Computed values

WC run on Au₂K₆S₃Se (R3) (remark: doubtful) finished: harmonic mean of the directional hole effective masses = 2.974 m0
DFT-PBEsol run on Cd₄MgSeTe₄ (Imm2) finished: bulk modulus K = 42 GPa
DFT-PBEsol run on ZrNbAs2 (P-6m2) finished: lowest optical phonon frequency at Γ (imaginary shown as negative) = 96.68 cm⁻¹
DFT-PBEsol run on TaCuNi (P63/mmc), on the lattice of TaIrNi finished: bulk resistivity × MFP, basal plane = 12.83 10⁻¹⁶ Ω m², ρ_0λ along c = 6.307 10⁻¹⁶ Ω m²
DFT (r2SCAN) run on AgSSeY (R3̄m) finished: harmonic mean of the directional hole effective masses = 1.162 m0
SevenNet-l3i5 (machine-learned potential) run on CuHfNi₂ (I4̄m2) (remark: without LO-TO splitting) finished: highest-frequency Γ mode without LO–TO splitting = 224 cm⁻¹
hybrid DFT (HSE06) run on Ba₂CaCuSr (P4/mmm) finished: theoretical band gap E_g = 0.0 eV
hybrid DFT (HSE06) run on CaCdO₂ (Pnma) finished: theoretical band gap E_g = 2.0 eV [lab value: Cd0.5Ca0.5O (alloy, Fm-3m): optical gap = 2.83 eV]
rev-vdW-DF2 run on L12 GeNi₃ finished: lowest optical phonon frequency at Γ (imaginary shown as negative) = 160.0 cm⁻¹
optPBE-vdW run on HgZn5S6 (C222) finished: atomic volume = 21 Å³ per atom
DFT (r2SCAN) run on CuGa₂Rh (I4̄m2), at the lattice parameters of CoCuGa₂ finished: mean nearest-neighbour (NN) spacing = 2.495 angstrom, ⟨d_NN⟩ (Rh site, 12-fold coordination) = 2.601 angstrom
SevenNet-l3i5 (machine-learned potential) run on MgMo₂Pt₃ (P4/mmm) finished: stiffness matrix element C44 = 85.20 GPa, VRH Poisson's ratio = 0.346, polycrystalline P-wave velocity = 4.511 km/s, polycrystalline shear wave velocity = 2.190 km/s, Debye temperature from elastic constants = 291.5 K